When ordered Si<sub>0.5</sub>Ge<sub>0.5</sub> in P2<sub>1</sub> is calculated with DFT (r2SCAN), the lattice parameter along the a axis is 11.10 Å, the unit cell dimension b is 5.550 Å, the unit-cell parameter c is 11.10 Å, the density ρ is 3.914 g/cc, the nearest-neighbor distance averaged over all atoms is 2.379 Å and the β (conventional cell) is 90.01 deg. We ran DFT (PBEsol) on GaCaGeH in P3m1 (remark: doubtful: the gap is so narrow that the bands may be inverted) and found that its effective mass of electrons is 0.21 mₑ. When Ag5FCl4 in I4/mmm (+3% biaxial strain in the (100) plane) is calculated with HSE06@PBE, the calculated energy gap is 1.60 eV. When TiSiC<sub>2</sub> in Ima2 is calculated with DFT (PBE), the orientationally averaged effective hole mass (harmonic average) is 1.636 mₑ. When α-MnTe in P63/mmc (spins alternating (10-10) planes) is calculated with DFT (PBEsol), the volume per atom is 22.8 Å^3/atom. Experiment gives MnTe (P63/mmc) a volume of 25.70 Å³/atom (300 K, diffraction). We ran DFT (PBEsol) on ordered PbSe<sub>0.5</sub>Te<sub>0.5</sub> in Pmc2<sub>1</sub> ((100)-plane biaxial strain: +3%) and found that its average in-plane stress (tensile positive) is 1.514 GPa. When a freestanding sheet of NbVO<sub>4</sub> is calculated with DFT (PBE), the electron work function is 7.49 eV. We ran r²SCAN+SOC on Ti<sub>2</sub>HfN<sub>3</sub> in P2<sub>1</sub>/m and found that its E<sub>form</sub> is -1.91 eV per atom. When Ge<sub>2</sub>N<sub>2</sub>O in Cmc2<sub>1</sub> is calculated with revPBE+D3(BJ), the calculated direct band gap is 3.044 eV. We ran GW (G0W0 from PBE) on ordered Hf<sub>0.5</sub>Zr<sub>0.5</sub>S<sub>2</sub> in P-3m1 (at 4 GPa) and found that its calculated direct band gap is 2.063 eV. We ran DFT (PBE) on YSc2InN4 in P2/m (+0.5% uniaxial strain along [001]) and found that its effective mass of electrons is 0.29 mₑ. We ran MACE-MPA-0 (machine-learned potential) on ZrTaC2 in R-3m (-1% uniaxial strain along [0001]) and found that its volume per atom is 12.0 Å^3/atom. When HfN in F-43m is calculated with PET-OMat-S (machine-learned potential), the E<sub>form</sub> is -1.53 eV per atom. Experimentally, HfN (cubic, Fm-3m) has a formation enthalpy of -369 kJ/mol, or -1.912 eV/atom (298 K). We ran DFT (PBEsol) on Ti<sub>4</sub>CN<sub>3</sub> in Cmmm ((100)-plane biaxial strain: -1%) and found that its volume per atom is 9.3 Å^3/atom. When corderoite (Hg3S2Cl2) in I213 is calculated with PBE+D3(BJ) (remark: without LO-TO splitting), the maximum zone-center phonon frequency (no LO-TO splitting) is 301 cm-1. When rock-salt CdS is calculated with DFT (PBE), the volume per atom is 20.8 Å^3/atom. In experiments on CdS (F-43m), the volume is 24.81 Å³/atom (diffraction). When ordered In<sub>0.75</sub>Ga<sub>0.25</sub>Se<sub>0.5</sub>S<sub>0.5</sub> in R3m ((0001)-plane biaxial strain: +2.4%) is calculated with rev-vdW-DF2, the volume per atom is 27.7 Å^3/atom. When Ni<sub>2</sub>Pd<sub>2</sub>Pt<sub>3</sub> in R3m is calculated with DFT (PBE), the volume per atom is 14.4 Å^3/atom. When ordered TiGe<sub>0.5</sub>Si<sub>1.5</sub> in Aem2 (at the lattice parameters of W<sub>2</sub>GeSi<sub>3</sub>) is calculated with DFT (PBEsol), the electronic density of states near the Fermi level (within about 0.4 eV) is 0.766 states/eV per atom. When MnCdSeTe in Cm ((001)-plane biaxial strain: -0.5%) is calculated with DFT (PBEsol), the longest Te–X distance (X = first-shell neighbor) is 2.787 Å and the out-of-plane strain normal to (001) is 0.527 %. We ran PET-OMat-S (machine-learned potential) on Li2Ag4ZnPb in R-3m and found that its E<sub>form</sub> is -0.17 eV per atom. We ran PBEsol+U on ordered CuIn<sub>0.5</sub>Al<sub>0.5</sub>O<sub>2</sub> in C2/m and found that its volume per atom is 11.7 Å^3/atom. We ran rVV10 on ordered W<sub>0.5</sub>Mo<sub>0.5</sub>STe in P-6m2 and found that its E<sub>form</sub> is -0.39 eV per atom. When Mn<sub>2</sub>BaAs<sub>2</sub> in I4/mmm (at 20 GPa) is calculated with DFT (PBEsol), the electronic density of states near the Fermi level (within about 0.2 eV) is 0.633 states/eV per atom, the spin polarization near the Fermi level is -6.71 % and the largest single-site spin moment (m<sub>max</sub>) is 1.589 μB. In experiments on Mn2BaAs2 (tetragonal ThCr2Si2-type, I4/mmm) at ambient pressure, the ordered moment is 3.88 μB (for Mn, 10 K, neutron powder diffraction).